Computed values

Experimentally, SiSe2 (Ibam) has a = 5.76, b = 6.03, c = 9.76 Å (diffraction, on the paper's own axes). r2SCAN+D3(BJ) predicts that orthorhombic SiSe₂ ((100) biaxial strain, ε = -1.5%) (remark: doubtful) has a b lattice parameter of 9.524 angstrom. GFN1-xTB (tight binding) predicts that Bi₈Te₉ (space group R3̄m, rhombohedral) (+2.25% [112̄0] uniaxial strain, lateral dimensions fixed) has an E(ε) − E(0) of 3.841 meV/atom and a σ_uniaxial (tensile > 0) of 1.646 GPa. PBE+U predicts that NaLiMn₂O₃ (space group P2₁2₁2₁, orthorhombic) has an atomic volume of 12.7 Å³/atom. PBE gives TiRuNi2Si8 (space group Cmmm) (at 16 GPa) a DOS within ~0.4 eV of EF of 0.279 states/eV per atom. SevenNet-l3i5+D3(BJ) (machine-learned potential) gives BaSrHf₂O₆ (space group Amm2, orthorhombic) (remark: doubtful) an elastic constant C44 of 83.21 GPa, a Poisson's ratio from the Hill-averaged bulk and shear moduli of 0.249, a vL (polycrystal) of 6.159 km s⁻¹, a polycrystalline shear wave velocity of 3.561 km s⁻¹ and a Debye temperature ΘD from the average sound velocity of 484.9 K. HSE06@PBE gives InGaSTe (space group Pm, monoclinic) a calculated VBM–CBM gap of 1.54 eV. r2SCAN gives InGaAlP₃ (space group Cm, monoclinic) (remark: without LO-TO splitting) a highest Γ-point phonon frequency of 428 cm⁻¹. r2SCAN predicts that NbSb₂ (space group C2/m, monoclinic) (+1.6% equibiaxial strain in (010), other strain components zero) (remark: doubtful) has a DOS within ~0.2 eV of EF of 0.135 states/eV per atom. MS2 gives ZrTiI8 (space group P2) a hole conductivity effective mass (directional harmonic mean) of 0.586 m_e. Measurements on PbS (Fm-3m) find a longitudinal speed of sound of 3.77 km/s (galena, mean value for mineral), a transverse speed of sound of 1900 m/s, or 1.9 km/s (300 K, ultrasonic pulse-echo) and a Debye temperature of 227 K (cubic, single crystal). r2SCAN+rVV10 predicts that galena (PbS) (initial structure: rock salt) has a vL (polycrystal) of 3.721 km s⁻¹, a polycrystalline shear wave velocity of 2.091 km s⁻¹ and a Debye temperature ΘD from the average sound velocity of 233.1 K. PET-OMAD-S (machine-learned potential) predicts that Pb₃Sn₃STe₅ (space group Pmmm, orthorhombic) has a compression modulus of 43 GPa. vdW-DF-cx predicts that Hf₂ZrS₆ (space group R3̄, rhombohedral) has a calculated lowest direct band-gap energy E_dir of 1.398 eV. PET-OMat-S (machine-learned potential) predicts that Zr3Ag3Cd2 (space group Pmm2) has an atomic volume of 20.7 Å³/atom. PW91 predicts that 3R-LiTiS₂ has a calculated VBM–CBM gap of 0.00 eV. PBEsol predicts that In₅P₃Bi₂ (space group I4̄m2, tetragonal) (remark: without LO-TO splitting) has a highest Γ-point phonon frequency of 288 cm⁻¹. PBE+D3(BJ) gives ordered GaTe₀.₅Se₀.₅ (space group P3m1, trigonal) a cell parameter a of 3.937 angstrom, a c-axis lattice parameter of 32.40 angstrom, a D_calc of 5.283 g cm⁻³, a ⟨dNN⟩ of 2.517 angstrom, a distance from gallium to the closest atom in its first coordination shell of 2.439 angstrom and a distance from gallium to the furthest atom in its first coordination sphere of 2.642 angstrom.